Calculated properties

| Formula | Symmetry | System | measured | Functional | Remark | Result |
|---|---|---|---|---|---|---|
| TiVO4 | Cmmm, no. 65 | - | - | PBEsol | - | E_f -2.8 eV per atom |
| NbSTe | P-6m2, no. 187 | - | - | PBE+D3(BJ) | - | a 3.395 angstrom; c lattice constant 12.91 angstrom |
| (0001)-oriented Lu2O3 surface | P-3m1, no. 164 | 5.6 Å film | - | PBEsol | doubtful | surface energy σ 0.9 J/m^2 |
| Ga2AlPAs2 | I-4m2, no. 119 | mercury-on-aluminum substitution, 1 in 5 | - | PET-OMat-S (machine-learned potential) | - | energy of substitution 1.7 eV |
| (110)-oriented AuCd-type MoIr surface | - | 4.7 Å film | - | PET-OMat-S (machine-learned potential) | - | surface energy σ 2.9 J/m^2 |
| (110)-oriented B2 AlRu surface | - | 4.2 Å film | - | RPBE | - | work function 4.6 eV |
| (100)-oriented Sr2GaTaO6 surface | I4/m, no. 87 | 8.3 Å film | - | HSE03 | - | ionisation energy 6.7 eV |
| InAlS3 | R3c | - | - | PBEsol | - | calculated band gap 1.6 eV |
| lautite (CuAsS) | - | (010) surface, 5.7 Å film | - | PBE | - | surface energy σ 0.4 J/m^2 |
| YScGaN3 | P3m1, no. 156 | neutral yttrium antisite on the gallium site, 24-atom cell, from the pure elements | - | PET-OMAD-S (machine-learned potential) | - | formation enthalpy -2.4 eV |
| NbW2 | I4/mmm | - | - | PBE | - | E_f -0.1 eV per atom |
| (11-20)-oriented A7 Sb surface | - | 6.6 Å film | - | PET-OMAD-S (machine-learned potential) | - | surface energy σ 0.6 J/m^2 |
| Hf2Ti4C3N3 | P1, no. 1 | - | - | r²SCAN | - | a 3.113 angstrom; cell parameter along the b axis 5.393 angstrom; c lattice constant 8.179 angstrom |
| MgSnAs2 | - | (11-20) slab, about 9 Å thick (on the ordered crystal's own axes), with Bi for the outermost As | - | PBE | - | ionisation energy 4.7 eV |
| (001)-oriented Ni2GeSi surface | P21/m, no. 11 | 17.3 Å film | - | LDA | - | total density of states (TDOS) at EF 0.341 states/eV per atom |
| MoReS4 | - | free-standing 2D crystal, under +1.6% of biaxial strain in its plane | - | PBE | - | a 3.193 angstrom; cell parameter along the b axis 5.652 angstrom; thickness t measured between outermost atomic centres 3.179 angstrom |
| rock-salt GaAs | - | - | GaAs (F-43m): volume = 22.59 Å³/atom (diffraction) | r²SCAN | - | cell volume per atom 19 Å³ per atom |
| rutile SnO2 | - | neutral tin vacancy, 24-atom cell, O-rich | - | SevenNet-0 (machine-learned potential) | - | formation enthalpy 6.6 eV |
| ScGa2Al3N6 | P1, no. 1 | - | - | r²SCAN | - | a 3.193 angstrom; cell parameter along the b axis 5.115 angstrom; c lattice constant 8.501 angstrom; mass density 4.255 g cm⁻³; mean nearest-neighbour distance 1.909 angstrom; average bond length from Sc to its 4 closest atoms 2.072 angstrom |
| MoSeTe | P63mc | sheet, 2 layers | - | LDA | - | cleaving energy 0.3 J/m^2 |
| (001)-oriented CoNiSi2 surface | P21, no. 4 | 8.8 Å film | - | PW91 | - | near-Fermi-level density of states (DOS, window half-width ≈ 0.2 eV) 0.484 states/eV per atom |
| SnGeBi4Se8 | Cm, no. 8 | free-standing 2D crystal, 1 layer | - | PET-OMAD-S+D3(BJ) (machine-learned potential) | - | cleaving energy 0.7 J/m^2 |
| (11-20)-oriented ZrNbN2 surface | P-6m2, no. 187 | 4.6 Å film | - | PBEsol | - | near-Fermi-level density of states (DOS, window half-width ≈ 0.2 eV) 0.768 states/eV per atom |
| (10-10)-oriented NiAs-type IrSn surface | P63/mmc, no. 194 | 13.8 Å film | - | PBE | - | calculated band gap 0.0 eV |